First-principles data

## FeRh2Sn2Ti2 [R3m]
r2SCAN results
average volume per atom: 16.8 Å3/atom

## NiAs-type CrSe [P63/mmc]
r2SCAN+rVV10 results
average volume per atom: 19.0 Å3/atom
experimental value: volume 17.69 Å³/atom (diffraction)